| compound | symmetry | experimental value | theory | result |
|---|---|---|---|---|
| Co3O6Te | C2/c, No. 15 | Co3O6Te (R3): ordered moment = 2.87 μB (for Co, 1.5 K, neutron powder diffraction) | r²SCAN+U | largest site-resolved magnetic moment 2.61 μ_B; saturation magnetization 0.00 T; ferromagnetic stabilization energy relative to the lowest competing magnetic order -10 meV per magnetic atom |
| FeMoSi | Cmcm, No. 63 | - | GGA-PBE | atomic volume 12.4 Å³/atom |
| CuLi2O4 | P2/m, No. 10 | - | GGA-PBE | calculated bandgap energy 0.00 eV |
| CuLuOTe | P4/nmm, No. 129 | - | DD-r²SCANH with spin-orbit coupling | calculated bandgap energy 2.05 eV |